DFT results

Crystal, Space group, Case, Theory, Result, measured
rock-salt yttrium monoselenide, -, -, optB88-vdW, density of states within about 0.2 eV of the Fermi energy 0.514 states/eV per atom; avg. Fermi velocity v_F 8.264 10⁵ m/s, -
B2 ruthenium aluminide, Pm-3m, -, RPBE, density of states within about 0.2 eV of the Fermi energy 0.826 states/eV per atom; avg. Fermi velocity v_F 5.367 10⁵ m/s, -
LaCrGe3, P63/mmc, -, DFT-PBE, net magnetization 0.26 Bohr magnetons per atom, saturation moment per atom 0.25 μB (hexagonal)
GaAlSb2, P3m1, -, GLLB-SC, harmonic mean of the directional hole effective masses 0.131 m_e, -
ZnHgSeTe, Pmm2, -, DFT (LDA), bulk modulus B 56 GPa, -
aluminum tantalate (AlTaO4), C2/m, under biaxial strain of -1.2% in the (001) plane, DFT-PBE, electron band mass 1.21 m_e, -
ZrPtSi2, Pmn21, -2.4% biaxial strain in the (010) plane, DFT-PBE, density of states within about 0.2 eV of the Fermi energy 0.248 states/eV per atom; E(ε) − E(0) 13.60 meV atom⁻¹; mean in-plane stress σ_∥ (positive = tensile) -5.763 GPa, -
Cd5ZnS5Se, P3m1, -, DFT-PBE, bulk modulus B 53 GPa, -